formula; symmetry; method; result; lab value
La3Sc2Ga3O12; Ia-3d; r2SCAN meta-GGA; calculated Kane energy parameter of the lowest vertical band-to-band transition 1.90 eV; -
MgZrBi; P4/nmm; r²SCAN, from the optical spectrum; Drude plasma frequency 2.89 eV; -
CaNiGa2; Cmcm; r2SCAN meta-GGA; "crystallographic density Dx 5.50 g cm⁻³; energy above the convex hull of competing phases 5 meV per atom; E_coh per atom 3.63 eV per atom; density of states at the Fermi level 0.45 per eV per atom"; -
AuGaSn; P4/nmm; r2SCAN meta-GGA; r2SCAN square-wire resistivity ρ (w = 8 nm, T = 300 K) 32.1 μΩ cm; -
BaTaS3; P63/mmc; r²SCAN, from the Fermi surface; direction-averaged plasma frequency 2.48 eV; -
L12 NbAl3; -; r2SCAN meta-GGA; net magnetic moment μ 0.00 μ_B/atom; -
ZrPt8(211) surface; I4/mmm; r2SCAN meta-GGA; WF 4.99 eV; -
DyGa; Cmcm; r2SCAN meta-GGA; average volume per atom 23.6 A^3/atom; volume 24.02 Å³/atom (diffraction)